{"formula": "rhombohedral ordered In1.5Al0.5Se3", "sg": "R3, no. 146", "case": "-0.75% biaxial strain in the (0001) plane", "xc": "DFT-r2SCAN", "strain energy per atom [meV/atom]": 1.209, "average in-plane stress (tensile positive) [GPa]": -1.073}
{"formula": "kesterite CZTSe", "sg": "I-4, no. 82", "case": "-0.5% biaxial strain in the (100) plane", "xc": "DFT-PBEsol", "remark": "without LO-TO splitting", "highest phonon wavenumber at q = 0 (without LO–TO splitting) [cm-1]": 223, "experiment": "unstrained Cu2ZnSnSe4 (I-4): highest zone-centre phonon 236 cm⁻¹ (powder, Raman)"}
{"formula": "monoclinic LuAlTa2O8", "sg": "P2/m, no. 10", "xc": "r2SCAN+rVV10", "volume [Å3/atom]": 11}
{"formula": "tetragonal LaAlPAs", "sg": "P-4m2, no. 115", "case": "on the lattice of InAlPAs", "xc": "DFT-r2SCAN", "calculated bandgap energy [eV]": 0.0}
{"formula": "KO", "sg": "P-6m2", "xc": "SCAN", "volume [Å3/atom]": 18, "experiment": "KO (Cmce): volume 19.10 Å³/atom (diffraction)"}
{"formula": "tetragonal La4Y2SnSiC2", "sg": "I4/mmm, no. 139", "xc": "PET-MAD-S 1.6 (machine-learned potential)", "θD^el [K]": 313.8}
{"formula": "tetragonal ZnLa2N2", "sg": "I4/mmm, no. 139", "xc": "PET-MAD-S 1.6 (machine-learned potential)", "lowest q = 0 optical phonon frequency ν_opt (minus sign if imaginary) [cm-1]": 113.1}
{"formula": "rhombohedral YIrH6", "sg": "R-3m, no. 166", "xc": "PET-OMat-S (machine-learned potential)", "shear modulus (VRH average) [GPa]": 36.48, "Young's modulus E in the Hill approximation [GPa]": 93.96, "C11 [GPa]": 137.6, "C12 [GPa]": 38.35, "C13 [GPa]": 42.54, "C33 [GPa]": 142.9}
{"formula": "cubic Ca2AuSi", "sg": "Fm-3m, no. 225", "xc": "DFT-HSE06", "volume [Å3/atom]": 24}
{"formula": "tetragonal ordered Sc0.5Al0.5N", "sg": "P-4m2, no. 115", "case": "-1% biaxial strain in the (001) plane", "xc": "LC-ωPBE", "calculated bandgap energy [eV]": 8.5}
{"formula": "cubic HfPt3B", "sg": "Pm-3m, no. 221", "xc": "AM05", "remark": "without LO-TO splitting", "highest phonon wavenumber at q = 0 (without LO–TO splitting) [cm-1]": 529}
{"formula": "rock-salt gallium nitride", "xc": "DFT-r2SCAN", "crystallographic density Dx [g cm⁻³]": 7.417, "average nearest-neighbor distance ⟨dNN⟩ [Å]": 2.108, "cell parameter a [Å]": 4.217, "minimum distance from Ga to any other atom [Å]": 2.108, "experiment": "GaN (P63mc): density 6.1 g/cm³ (298 K)"}